First-principles data

DFT-PBEsol gives tetragonal MnGaGe (space group P4/nmm, No. 129) (under biaxial strain of -2% in the (001) plane) a volume of 14.1 Å^3/atom.

r2SCAN+D3(BJ) gives monoclinic C18H8N4O2 (space group C2/m, No. 12) (remark: doubtful) an electron effective mass m* of 1.46 mₑ.

RPA@r2SCAN gives tetragonal Rb2TeO2F4 (space group I4/m, No. 87) an E_form of -2.21 eV per atom.

DFT-r2SCAN predicts that tetragonal Cs2MoF5 (space group P4/mmm, No. 123) has an electron effective mass m* of 0.83 mₑ.

PBEsol+U predicts that rhombohedral PbNiC2O6 (space group R-3m, No. 166) (under an applied pressure of 5 GPa) has a net magnetization of 0.20 μB per atom.

DFT-r2SCAN predicts that Ba7Sb3N2 (space group I4/mmm) has an E_form of -1.08 eV per atom.

DFT-PBEsol predicts that Hf2ZrCo3 (space group P4/mmm) has a volume of 15.1 Å^3/atom.

DFT-PBEsol predicts that rhombohedral Y3C2 (space group R-3m, No. 166) (under an applied pressure of 1.5 GPa) has a volume of 20.1 Å^3/atom.

MACE-MPA-0 (machine-learned potential) gives monoclinic IrPd3Ni (space group Cm, No. 8) a volume of 14.3 Å^3/atom.

r2SCAN+rVV10 predicts that cubic Pd7Ge (space group Fm-3m, No. 225) has a volume of 14.7 Å^3/atom.

PET-OMat-S (machine-learned potential) gives tetragonal CaPdAgSn2 (space group I-4m2, No. 119) a wavenumber of the lowest-lying optical phonon at the Brillouin zone centre (negative if imaginary) of 18.11 cm-1.

DFT-r2SCAN gives hexagonal molybdenum trioxide (space group P63, No. 173) a lattice parameter a of 4.938 angstrom, a c lattice constant of 4.631 angstrom and a crystal density of 4.888 g/cm3. In the lab, MoO3 (Pnma) shows a density of 4.7 g/cm³ (given as relative density).

TASK gives W3MoSe2Te6 (space group P3m1) a calculated Eg (direct) of 0.241 eV.

EAM (force field) gives Pd2PtCo5 (space group Cmmm) (remark: without LO-TO splitting) a highest Γ-point phonon frequency of 268 cm-1.

DFT-r2SCAN predicts that monoclinic ZrNi3Ge2Si2 (space group Pm, No. 6) has a lattice parameter a of 5.062 angstrom, a unit-cell parameter b of 3.779 angstrom, a c lattice constant of 6.116 angstrom, a crystal density of 6.801 g/cm3, a mean nearest-neighbour distance of 2.359 angstrom and an interaxial angle β in the conventional cell of 102.1 deg.

BEEF-vdW gives tetragonal perovskite SRO (space group I4/mcm, No. 140) (under an applied pressure of 4.5 GPa) a volume of 12.3 Å^3/atom. As measured, SrRuO3 (Pnma) at ambient pressure has a volume of 12.08 Å³/atom (diffraction).

rev-vdW-DF2+U gives monoclinic Cu2MnSiS3Se (space group Cm, No. 8) a net magnetization of 0.62 μB per atom.

DFT-r2SCAN predicts that FeAg2CuO4 (space group P2/m) (+4.5% shear strain between [010] and [001]) has a calculated E_gap of 0.00 eV.

PBEsol+SOC predicts that tetragonal TiMnPtZn (space group I-4m2, No. 119) has a calculated E_gap of 0.00 eV.

WC predicts that orthorhombic BaSr2FeO5 (space group Immm, No. 71) (in the ferromagnetic phase) (remark: doubtful: the k-mesh, or the interpolation on it, may be too coarse) has a largest local magnetic moment (spin contribution) of 2.389 μB.

PET-OMat-S (machine-learned potential) gives MnPtCu2 (space group P4/mmm) a compression modulus of 152 GPa.

PBEsol0 predicts that cubic xenon (space group Fm-3m, No. 225) (under an applied pressure of 4 GPa) has a calculated Eg (direct) of 8.163 eV. In the lab, Xe (solid, Fm-3m) at ambient pressure shows a band gap of 9.33 eV.

r2SCAN+D3(BJ) predicts that trigonal Hf3SSe3Te2 (space group P3m1, No. 156) has a lattice parameter a of 3.788 angstrom, a c lattice constant of 19.12 angstrom, a crystal density of 7.405 g/cm3 and a mean nearest-neighbour distance of 2.681 angstrom.

DFT-r2SCAN predicts that orthorhombic Ni6Al5Si (space group Cmmm, No. 65) has a wavenumber of the lowest-lying optical phonon at the Brillouin zone centre (negative if imaginary) of 100.2 cm-1.

DFT-r2SCAN predicts that monoclinic Ca5Pt4 (space group C2/m, No. 12) has a lattice parameter a of 10.60 angstrom, a unit-cell parameter b of 4.317 angstrom, a c lattice constant of 10.21 angstrom, a crystal density of 7.539 g/cm3, a mean nearest-neighbour distance of 2.828 angstrom and an interaxial angle β in the conventional cell of 112.3 deg.

MS-B86bl predicts that triclinic Mg2CdAs2O8 (space group P-1, No. 2) has an electron effective mass m* of 0.40 mₑ.

vdW-DF3-opt1 gives monoclinic Cs3PSeS2 (space group Cc, No. 9) (remark: doubtful: it includes the strain energy of another functional's geometry) an E_form of -1.06 eV per atom.

vdW-DF-C09 gives LaLuO3 (space group P3m1) (+1.6% biaxial strain in the (11-20) plane) (remark: doubtful) an electron effective mass m* of 1.50 mₑ.

G0W0+BSE predicts that monoclinic Cs2KHSe2O8 (space group C2/m, No. 12) has a lowest direct exciton binding energy of 2.517 eV, an optical gap (lowest bright exciton) of 6.727 eV and a refractive index at 589 nm including excitonic effects of 1.572.

DFT-PBEsol predicts that Ti3GeO (space group Pm-3m) has a crystal density of 5.801 g/cm3, a mean nearest-neighbour distance of 2.193 angstrom, a lattice parameter a of 4.051 angstrom and an average distance from the Ge site to its 12 nearest neighbors of 2.864 angstrom.

r2SCAN+D3(BJ) gives WMoS2Te2 (space group P-3m1) a volume of 21.4 Å^3/atom.

DFT-PBEsol predicts that K2MnFCl4 (space group P4/mmm) has an E_form of -1.78 eV per atom.